When NbSm₂Na₅O₈ [P2/m] is calculated with HSE06, the average volume per atom is 13.6 Å3/atom.

We ran HSE06 on Ge3N4 [C2/m] and found that its calculated minimum direct band gap is 2.90 eV.

When Ir₂Ta [P6₃/mmc] is calculated with r²SCAN, the net spin moment is 0.00 μ_B/atom.

When Sc₂O₆S [C2/c] is calculated with r2SCAN+rVV10, the calculated density is 3.99 g cm⁻³, the E_hull (compound itself excluded from the hull) is 56 meV per atom and the E_coh is 6.01 eV per atom.

When lithium aluminum disulfide (LiAlS₂) [I-42d] (gap: HSE06, wavelength: 589, thickness: 500) is calculated with r2SCAN+rVV10 with independent particles and HSE06's gap, the independent-particle electronic dielectric constant is 4.14.

Experiment gives BiOBr (P4/nmm) a volume of 20.64 Å³/atom (diffraction). We ran HSEsol on bismuth(III) oxybromide (BiOBr) [Pnma] and found that its average volume per atom is 21.4 Å3/atom.

When Rb2AgBiI6 [Fm-3m] is calculated with HSE06, the calculated minimum direct band gap is 2.41 eV, the calculated density is 4.66 g cm⁻³ and the E_hull (compound itself excluded from the hull) is 39 meV per atom.

We ran r2SCAN+rVV10 on CdBaO₂ [Pnma] and found that its G-modulus is 42 GPa and its E is 111 GPa.

We ran r2SCAN+rVV10 on NbBaO₂N [P4mm] and found that its average volume per atom is 14.4 Å3/atom.

When Pb2SiO4 [C2] is calculated with r2SCAN+rVV10, the net spin moment is 0.00 μ_B/atom.

When dititanium nitride (Ti₂N) [P-31m] is calculated with r²SCAN, the net spin moment is 0.00 μ_B/atom.

We ran HSE06 on metatelluric acid (H₂TeO₄) [P2₁/c] and found that its calculated minimum direct band gap is 3.98 eV.

When Nb2PbC [P-3m1] is calculated with r²SCAN, the G-modulus is 29 GPa and the E is 78 GPa.

We ran r2SCAN+rVV10 on Sr3Sc2O5I2 [I4/mmm] and found that its calculated density is 4.85 g cm⁻³, its E_hull (compound itself excluded from the hull) is 4 meV per atom and its E_coh is 5.79 eV per atom.

We ran r²SCAN on ThCrTe₃ [Pnma] and found that its net spin moment is 0.80 μ_B/atom.

When Na2MnCl4 [Pbam] is calculated with r2SCAN+U, the formation energy is -1.89 eV per atom.